Simulation summary

Calculations on InAl2P2As [P3m1] with GGA-PBE yield a theoretical lowest direct bandgap of 1.684 eV.
As measured, AlN (F-43m) has a smallest direct gap of 5.93 eV (film, spectroscopic ellipsometry). Calculations on AlN [Fm3̄m, No. 225] with r2SCAN+rVV10 yield a theoretical lowest direct bandgap of 6.639 eV.
With HSE, we obtain for Ti₂N₂ClBr [Pmm2, No. 25] a theoretical lowest direct bandgap of 1.593 eV.
With LDA, we obtain for cubic CsO₄Cl [F4̄3m, No. 216] a theoretical lowest direct bandgap of 5.437 eV.
With optB88-vdW, we obtain for a sheet of BiInSe3 [C2/m] (1 layer) a theoretical lowest direct bandgap of 0.623 eV.
Calculations on Ga₂AlAsSb₂(112̄0) surface [P3m1, No. 156] (6.4 Å thick) with LDA yield a theoretical lowest direct bandgap of 0.398 eV.
Calculations on Al₂NP(112̄0) surface [R3m, No. 160] (3.4 Å thick) with GGA-PBEsol yield a theoretical lowest direct bandgap of 2.801 eV.
In the lab, bulk ZnF2 (P42/mnm) shows a band gap of 7.0 eV. With TPSS, we obtain for the (110) surface of rutile ZnF2 [P42/mnm] (6.8 Å film) a theoretical lowest direct bandgap of 3.655 eV.
With HSE06@PBE, we obtain for a 2D sheet of PbSnO₂ [P2₁/m, No. 11] (thickness of 2 layers) a theoretical lowest direct bandgap of 2.864 eV.
As measured, bulk SiO2 (P42/mnm) has an optical gap of 8.75 eV (single crystal, 290 K, optical absorption threshold). Calculations on the (001) face of stishovite (SiO₂) (4.0 Å thick) with HSE06@PBE yield a theoretical lowest direct bandgap of 4.054 eV.
Experiment gives bulk ZnGeN2 (Pna21) a band gap of 3.2 eV. With GGA-PBEsol, we obtain for ZnGeN₂(112̄0) surface [R3m, No. 160] (9.6 Å thick) a theoretical lowest direct bandgap of 0.343 eV.
Calculations on AuAlSe2 [Pmn21] with HSE06@PBE yield a theoretical lowest direct bandgap of 1.009 eV.
With r²SCAN, we obtain for InGaAlN3 [P21] a theoretical lowest direct bandgap of 2.164 eV.
With GLLB-SC, we obtain for a thin (0001)-oriented layer of MgSnO₃ (t ≈ 10 Å, outermost Mg atoms replaced with Cd) a theoretical lowest direct bandgap of 4.360 eV.
When BP (F-43m) is measured, the smallest direct gap is 4.25 eV (film, photo- and electroreflectance). With HSE, we obtain for the (110) surface of zinc-blende BP [F-43m] (20.8 Å film) a theoretical lowest direct bandgap of 2.282 eV.
Calculations on a 2D sheet of ZrAsBr [P3m1, No. 156] (thickness of 2 layers) with optB88-vdW yield a theoretical lowest direct bandgap of 1.206 eV.